Calculated properties

crystal	space group	theory	atomic volume [Å^3/atom]	lab value
BiPbO₂Cl	I4mm	DFT (r2SCAN)	19.6	BiPbO2Cl (Cmcm): volume = 19.49 Å³/atom (diffraction)